Calculated properties

| Compound | Space group | System | expt. | Method | Remark | Result |
|---|---|---|---|---|---|---|
| hexagonal SrIn2 | P6/mmm, No. 191 | - | - | PET-OMAD-S (machine-learned potential) | - | formation enthalpy -0.4 eV/atom |
| rhombohedral RbBaCl3 | R-3, No. 148 | - | - | HSE06 | - | V/N 40 Å^3/atom |
| Mn2CuGa | P4/mmm | - | - | TM | - | formation enthalpy -0.1 eV/atom |
| orthorhombic ordered GeSe0.25Te0.75 | Pmc2_1, No. 26 | +3% isotropic strain within the (001) plane | - | r2SCAN+rVV10 | - | theoretical Eg (direct) 0.701 eV |
| orthorhombic FeRhPtNi | Pmmm, No. 47 | - | - | OFR2 | - | net magnetization 1.2 μB per atom |
| triclinic ordered Ba1.5Sr0.5WO3F4 | P1, No. 1 | - | - | r2SCAN0 | - | theoretical Eg (direct) 6.309 eV |
| trigonal TiMoTaO6 | P-31c, No. 163 | uniaxial strain ∥ [11-20]: -1.5% | - | HSE06 | - | theoretical Eg 1.6 eV |
| rhombohedral ordered NaMg0.5Hg0.5F3 | R3, No. 146 | 50% unlike-species pairs, R3 ordering | - | HSE06 | - | mass density 4.786 g/cc; mean nearest-neighbour distance 2.069 angstrom; unit-cell parameter a 5.657 angstrom; c 28.91 angstrom |
| orthorhombic Al3B3N4As2 | Amm2, No. 38 | - | - | r2SCAN+D3(BJ) | - | DOS near EF (about ±0.4 eV) 0.128 states/eV per atom |
| monoclinic C6ClI2N3O6 | C2, No. 5 | - | - | r2SCAN+D3(BJ) | doubtful | conduction-band effective mass 5.13 m_0 |
| trigonal NbWSe2Te2 | P3m1, No. 156 | -0.5% isotropic strain within the (0001) plane | - | r2SCAN+rVV10 | - | V/N 24 Å^3/atom |
| KMnBiCl6 | P312 | spins ferromagnetic | - | BEEF-vdW | doubtful: it includes the strain energy of another functional's geometry | formation enthalpy -1.4 eV/atom |
| rhombohedral BaNiF6 | R-3m, No. 166 | - | - | WC | - | theoretical Eg (direct) 1.484 eV |
| trigonal BaMg2P2O8 | P-3, No. 147 | -1% isotropic strain within the (0001) plane | - | HSE03 | - | theoretical Eg 6.4 eV |
| orthorhombic Al3In3P2N3Sb | Pmm2, No. 25 | - | - | r²SCAN | - | DOS near EF (about ±0.4 eV) 0.222 states/eV per atom |
| hexagonal ZrTaSi | P-62m, No. 189 | - | - | GGA-PBEsol | - | theoretical Eg 0.0 eV |
| monoclinic Sc4AlSeS2 | P2/m, No. 10 | - | - | r²SCAN | - | Debye temperature from elastic constants 452.9 K |
| hexagonal Co2Si | P6_3/mmc, No. 194 | - | - | LAK | - | DOS near EF (about ±0.2 eV) 0.690 states/eV per atom |
| monoclinic IrRhPt4Al8 | P2/m, No. 10 | - | - | GGA-PBEsol | - | formation enthalpy -1.0 eV/atom |
| monoclinic AuCl3 | P2_1/c, No. 14 | under 1.5 GPa | AuCl3 (P21/c) at ambient pressure: volume = 26.81 Å³/atom (diffraction) | r2SCAN+D3(BJ) | - | V/N 24 Å^3/atom |
| triclinic C16H10ZnN4O2 | P-1, No. 2 | under 3 GPa | - | r2SCAN+D3(BJ) | - | V/N 9 Å^3/atom |
| monoclinic C6F4I2 | P2_1/c, No. 14 | under 2 GPa | - | HSE06+D3 | - | theoretical Eg 4.0 eV |
| Bi3SbS3 | P21/m | -1% biaxial strain in the (100) plane | - | PET-MAD-S 1.6 (machine-learned potential) | - | elastic strain energy 1.477 meV per atom; avg. in-plane stress (+ = tension) -0.679 GPa |
| TiRh | P4/mmm | -2% biaxial strain in the (001) plane | - | r²SCAN | - | DOS near EF (about ±0.2 eV) 1.095 states/eV per atom; average vF 3.944 10⁵ m/s; avg. in-plane stress (+ = tension) -5.829 GPa |
| trigonal ScAgTe2 | P3m1, No. 156 | - | - | GGA-PBEsol | - | GH 14.59 GPa; isotropic Young's modulus in the Voigt–Reuss–Hill (VRH) scheme 40.23 GPa; elastic stiffness coefficient c11 74.41 GPa; elastic stiffness coefficient c12 40.10 GPa; elastic stiffness coefficient c13 46.90 GPa |
| rock-salt InP | Fm-3m | -1% biaxial strain in the (001) plane | - | GGA-PBEsol | - | DOS near EF (about ±0.2 eV) 0.515 states/eV per atom; average vF 7.562 10⁵ m/s; elastic strain energy 2.347 meV per atom; avg. in-plane stress (+ = tension) -1.881 GPa |
| trigonal Mn4FeAl2O | P-3m1, No. 164 | - | - | GAM | doubtful | V/N 14 Å^3/atom |
| MnNi5In4 | P4/mmm | - | - | mBEEF | doubtful: it includes the strain energy of another functional's geometry | formation enthalpy -0.2 eV/atom |
| Zr3Si5C8 | P3m1 | - | - | SevenNet-l3i5 (machine-learned potential) | - | lowest optical-branch frequency at the BZ center (negative for an imaginary mode) 31.29 1/cm |
| Zn4InAlO7 | P63/mmc | -1.6% uniaxial strain along [1-100] | - | LDA | - | theoretical Eg 1.4 eV |
| tetragonal ordered CdS0.25Se0.5Te0.25 | I-42m, No. 121 | - | - | SCAN0 | - | theoretical Eg (direct) 2.376 eV |
| tetragonal LaMnIn5 | P4/mmm, No. 123 | - | - | WC | doubtful: it includes the strain energy of another functional's geometry | formation enthalpy -0.2 eV/atom |